rigid-ion Morse (force field) predicts that tetragonal Sr₂TiSnO₆ (I4/m) (+1% biaxial strain in the (001) plane) (remark: doubtful) has a mean atomic volume of 12.9 Å^3/atom.
r2SCAN meta-GGA gives trigonal In₂Ga₃AlN₆ (P3m1) a mean atomic volume of 12.6 Å^3/atom.
r2SCAN meta-GGA predicts that monoclinic Ta₂NbPO₁₀ (Pm) has a mean atomic volume of 13.0 Å^3/atom.
In the lab, PdS2 (Pbca) shows a volume of 18.99 Å³/atom (diffraction). DFT (PBEsol) predicts that pyrite-type palladium disulfide (Pa-3) has a mean atomic volume of 16.7 Å^3/atom.
PBE+D3(BJ) predicts that monoclinic WMo₃Se₈ (Pm) has a mean atomic volume of 20.1 Å^3/atom.
DFT (PBEsol) gives cubic BaTaO₃ (Pm-3m) a mean atomic volume of 13.6 Å^3/atom.
r2SCAN meta-GGA predicts that monoclinic Si₄GeSn₃ (Cm) has a mean atomic volume of 25.6 Å^3/atom.
When LaB6 (Pm-3m) at ambient pressure is measured, the volume is 10.26 Å³/atom (diffraction). DFT (PBEsol) predicts that cubic LaB₆ (lanthanum hexaboride) (Pm-3m) (at 10 GPa) has a mean atomic volume of 9.6 Å^3/atom.
PET-OMat-S+D3(BJ) (machine-learned potential) predicts that trigonal In₃GaTeSe₃ (P3m1) has a mean atomic volume of 29.4 Å^3/atom.
CHGNet 0.3.0 (machine-learned potential) predicts that orthorhombic HfTiGe₂Si₂ (F222) (+1.6% biaxial strain in the (010) plane) has a mean atomic volume of 16.7 Å^3/atom.
In experiments on Au (Fm-3m), the volume is 16.96 Å³/atom (diffraction). SevenNet-l3i5 (machine-learned potential) gives fcc gold a mean atomic volume of 18.1 Å^3/atom.
PBE+D3(BJ) gives trigonal TiMoS₂Se₂ (P3m1) a mean atomic volume of 19.0 Å^3/atom.